{"formula": "GaPtLa", "sg": "I41md, #109", "xc": "r²SCAN", "net magnetic moment μ [μ_B/atom]": 0.00}
{"formula": "NaMnF4", "sg": "I-42m", "xc": "r²SCAN+U+rVV10", "calculated min. direct gap [eV]": 3.29}
{"formula": "Y2KSbTe2", "sg": "P-3m1, #164", "xc": "r²SCAN", "ρ_calc [g/cm³]": 4.88, "decomposition energy (negative if stable) [meV atom⁻¹]": 7, "cohesive energy of the solid [eV atom⁻¹]": 4.27}
{"formula": "Nb9Se", "sg": "C2/m, #12", "xc": "r²SCAN+rVV10", "E_f [eV atom⁻¹]": -0.15}
{"formula": "NiK3Cl5", "sg": "P63/mcm, #193", "xc": "r²SCAN+U", "remark": "the magnetic order is undecided", "maximum local moment m_max [Bohr magnetons]": 1.70, "saturation magnetic polarisation J_s [T]": 0.10, "energy change from FM to the most stable non-FM ordering [meV per magnetic atom]": 0.0}
{"formula": "Rb2MnOsH6", "sg": "P-3m1", "xc": "r²SCAN", "r²SCAN-calculated μ_0M_s [T]": 0.00}
{"formula": "Si2O3(OH)2·2H2O", "sg": "P1, #1", "xc": "r²SCAN+rVV10", "V/N [Å3/atom]": 10.8}
{"formula": "Mn3Sr6O10", "sg": "Immm, #71", "xc": "r²SCAN+U", "net magnetic moment μ [μ_B/atom]": 0.00}
{"formula": "Ir2TcLi", "sg": "P-6m2, #187", "xc": "r²SCAN", "bulk elastic modulus [GPa]": 200}
{"formula": "rubidium tin triiodide", "sg": "Pnma, #62", "xc": "PBE", "E_f [eV atom⁻¹]": -0.94}
{"formula": "SnCdSBr2", "sg": "Cmcm, #63", "xc": "HSE06", "calculated band gap E_g [eV]": 2.98, "observed": "SnCdSBr2 (orthorhombic): band gap = 2.72 eV"}
{"formula": "Ba4Sr2Bi2O11", "sg": "I4/m", "xc": "r²SCAN", "E_f [eV atom⁻¹]": -2.30}
{"formula": "PbBa2I6", "sg": "P-62m, #189", "xc": "r²SCAN+rVV10", "calculated band gap E_g [eV]": 2.66}
{"formula": "CrLiF4", "sg": "I41md, #109", "xc": "r²SCAN+U", "E_f [eV atom⁻¹]": -3.11}
{"formula": "Re2Be4C3", "sg": "P63/mmc", "xc": "r²SCAN", "calculated band gap E_g [eV]": 0.00}
{"formula": "SnFeW", "sg": "F-43m, #216", "xc": "r²SCAN+rVV10", "bulk elastic modulus [GPa]": 209}
{"formula": "Os3ScB4", "sg": "P63/m, #176", "xc": "r²SCAN", "bulk elastic modulus [GPa]": 302}
{"formula": "lutetium triiodide", "sg": "R-3, #148", "xc": "HSE06+D3", "net magnetic moment μ [μ_B/atom]": 0.00}
{"formula": "Mo6PbSe8", "sg": "R-3, #148", "xc": "derived from a Pourbaix diagram (r²SCAN, with tabulated energies of ions and oxides)", "max. ΔG_pbx per Mo atom (pH 0, −0.2 to 0.2 V) [eV]": 0.65}
{"formula": "Rb3Mo2I3Br6", "sg": "Cm", "xc": "r²SCAN+rVV10", "net magnetic moment μ [μ_B/atom]": 0.00}
{"formula": "Tc3WN3Cl9", "sg": "Cm, #8", "xc": "r²SCAN+U+rVV10", "V/N [Å3/atom]": 20.5}
{"formula": "AlTlF6", "sg": "Imma, #74", "xc": "r²SCAN", "net magnetic moment μ [μ_B/atom]": 0.00}
{"formula": "CuErSi", "sg": "P63/mmc, #194", "xc": "PBE", "E_f [eV atom⁻¹]": -0.67}
{"formula": "ordered HgBr1.5Cl0.5", "sg": "Pmc21, #26", "xc": "r²SCAN+rVV10", "modulus of rigidity (G) [GPa]": 6, "elastic modulus [GPa]": 15}
{"formula": "ordered RbIn0.5Al0.5H2", "sg": "Pmma, #51", "xc": "HSE06", "calculated min. direct gap [eV]": 1.35}
{"formula": "MnBaNH", "sg": "P4/nmm, #129", "xc": "r²SCAN", "maximum local moment m_max [Bohr magnetons]": 3.49, "saturation magnetic polarisation J_s [T]": 0.00, "energy change from FM to the most stable non-FM ordering [meV per magnetic atom]": -740}
{"formula": "PbMg5Li3Sb3", "sg": "R3m, #160", "xc": "HSE06", "calculated min. direct gap [eV]": 1.32}
{"formula": "CoCrGe", "sg": "P63/mmc, #194", "xc": "PBE", "net magnetic moment μ [μ_B/atom]": 0.00}
{"formula": "ordered In0.5Al2.5Se4", "sg": "C2, #5", "xc": "HSEsol", "net magnetic moment μ [μ_B/atom]": 0.00}
{"formula": "FeB2O4", "sg": "P-1, #2", "xc": "r²SCAN+U", "V/N [Å3/atom]": 8.1}
{"formula": "Y2RbSbS5", "sg": "P21/c, #14", "xc": "HSE06", "calculated min. direct gap [eV]": 2.70}
{"formula": "BeV2SiO8", "sg": "P-4", "xc": "r²SCAN", "E_f [eV atom⁻¹]": -2.67}